Computed values

Zr4WC5 in R-3m by GGA-PBE → formation enthalpy -0.73 eV atom⁻¹
Ge4SSe2Te in Pm, +3.6% uniaxial strain along [100], other dimensions held by rev-vdW-DF2 → strain energy E_s 2.964 meV/atom, applied uniaxial stress (σ > 0 for tension) 1.114 GPa
rhombohedral boron subnitride B13N2 by WC → density of states N(E) averaged over approximately E_F ± 0.4 eV 0.181 states/eV per atom
α-quartz SiO2 in P3121, -2% [0001] uniaxial strain by GGA-PBEsol → lowest optical phonon frequency at Γ (imaginary shown as negative) 125.4 cm⁻¹, mean high-frequency relative permittivity 2.499, static refractive index n(0) averaged over directions 1.581, Δn (n_e − n_o) 0.003 [measured: unstrained SiO2 (quartz (amethyst), P3121): size of the birefringence = 0.009 (single crystal); unstrained SiO2 (quartz, P3121): refractive index = 1.553 (at 589.3 nm, 293 K); unstrained SiO2 (α-quartz, P3121): electronic permittivity = 2.4]
AlPb2NbO6 in Amm2, Amm2 chemical order, 67% hetero-pairs by GGA-PBE → hole effective mass (harmonic mean over directions) 0.568 m_0, total-energy difference E − E(ordered Pmm2) 16.83 meV/atom, modulus of rigidity (Hill average) 41.51 GPa, modulus of elasticity (Hill average) 113.8 GPa, maximum phonon frequency at Γ (simulation cell) 802.5 cm⁻¹, VRH Poisson's ratio 0.370
AsSbSeTe2, free-standing 2D crystal by revTPSS → EA 4.30 eV
Hf3Ni4Ge4 in Immm by GGA-PBE → atomic volume 15.0 A^3/atom
HoMo3Ni9 in Imm2 by GGA-PBE → formation enthalpy -0.16 eV atom⁻¹
GeSiN2O in P21, biaxial ε_∥ = +1.5%, (100) plane by SevenNet-0 (machine-learned potential) → atomic volume 13.5 A^3/atom
LiInBiCl in P-6m2 by RPBE (remark: doubtful) → density of states N(E) averaged over approximately E_F ± 0.2 eV 0.892 states/eV per atom
KMgScN2 in P-4m2, +2.4% [001] uniaxial strain by PBE+rVV10L → lowest optical phonon frequency at Γ (imaginary shown as negative) 48.68 cm⁻¹
ZrTiO4 in I-4m2 by GW (G0W0 from PBE) → theoretical electronic band gap 3.88 eV [measured: ZrTiO4 (alloy, Pbcn): band gap = 3.65 eV (diffuse reflectance at room temperature)]